Computed values

Crystal  Symmetry  Case  Theory  Remark  Result  experimental value
TaTiW2  Pmma  4 + 4 superlattice  r2SCAN meta-GGA  -  energy of formation 0.02 eV per atom  -
ordered MoSSe0.5Te0.5  P3m1  -  HSEsol  -  calculated band gap 0.90 eV  -
TlRbLi2TeSe  Pmm2  3 + 3 superlattice  DFT (PBEsol)  -  energy of formation -0.92 eV per atom  -
AgHgAlGaO4  P-6m2  (2,2) superlattice  r2SCAN meta-GGA  -  volume 12.1 Å³ per atom  -
Y2CS  R3m  -  SCAN  -  calculated band gap 0.65 eV  -
Cr2CN  C2/m  2 + 2 superlattice  PBEsol+DMFT  -  largest lasting moment of a d shell in the paramagnet 0.361 μB; largest instantaneous moment of a d shell 1.911 μB; mass enhancement of the quasiparticles 1.386  -
rock-salt SnTe  Fm-3m  -  TPSS  doubtful: the gap is so narrow that the bands may be crossed or inverted  calculated band gap 0.02 eV  band gap = 0.18 eV (rock salt)
Sr2VO3  P-3m1  -  HSE12s  not the ground state  net moment 0.50 μB per atom  -
GdLuO3  P-3m1  (2,2) superlattice  DFT (PBEsol)  -  density 9.550 g/cm³; mean distance to the nearest neighbour 2.255 Å; lattice constant a 3.636 Å; lattice constant c 11.55 Å; mean distance from Gd to its 7 nearest neighbours 2.377 Å; mean distance from Lu to its 7 nearest neighbours 2.333 Å  -
BaSrFeRuO6  F-43m  (1,1) superlattice  LAK  not the ground state  net moment 0.80 μB per atom  -
Sc2CoNiZn2  Pmma  2 + 2 superlattice  r2SCAN meta-GGA  -  density 6.346 g/cm³; mean distance to the nearest neighbour 2.598 Å; lattice constant a 5.011 Å; lattice constant b 5.126 Å; lattice constant c 13.78 Å; mean distance from Co to its 12 nearest neighbours 2.705 Å  -
GaSe  -  sheet  r²SCAN+D4  -  electron affinity 3.64 eV  -
TiRhCu2Ni2  Imm2  (1,1) superlattice  r2SCAN meta-GGA  doubtful: the average over energy may be far from the value at the Fermi level itself, and can even change the other way  density of states within about 0.4 eV of the Fermi level 0.870 states/eV per atom  -
Zr6PtPd  Pm-3  -  DFT (PBEsol)  -  energy of formation -0.46 eV per atom  -
PdPtB  Pmn21  (1,1) superlattice  DFT (PBEsol)  -  volume 12.7 Å³ per atom  -
AlSb  P42/mnm  -  DFT-LDA  -  median energy of the optical transitions 3.379 eV  -
Rb2TiCl5  P4/mmm  -  DFT (PBEsol)  -  energy of formation -1.89 eV per atom  -
La2CuAuIn2Ga4  Pmm2  2 + 2 superlattice  r2SCAN meta-GGA  -  volume 21.4 Å³ per atom  -
In  R-3m  -  SCAN+rVV10  -  density of states within about 0.4 eV of the Fermi level 0.382 states/eV per atom  -
Y3Sc3Zn2N2  R-3m  (1,1) superlattice  optB88-vdW  -  density of states within about 0.4 eV of the Fermi level 0.820 states/eV per atom  -
LaCuHg2  Cmcm  -  PET-MAD-S 1.6 (machine-learned potential)  -  bulk modulus 65 GPa  -
LaPrCu2O6  R-3  2 + 2 superlattice  DFT (PBEsol)  -  volume 11.2 Å³ per atom  -
AgIn3As2Se2  P-4m2  -  PET-OMAD-S (machine-learned potential)  -  elastic constant C44 26.16 GPa; highest zone-centre vibration of the computed cell 219.2 cm⁻¹; Poisson's ratio (Hill average) 0.337; longitudinal speed of sound in a polycrystal 3.703 km/s; transverse speed of sound in a polycrystal 1.837 km/s; elastic Debye temperature 202.6 K  -
Zr2WGe2  P4/mbm  -  r2SCAN meta-GGA  -  volume 17.8 Å³ per atom  -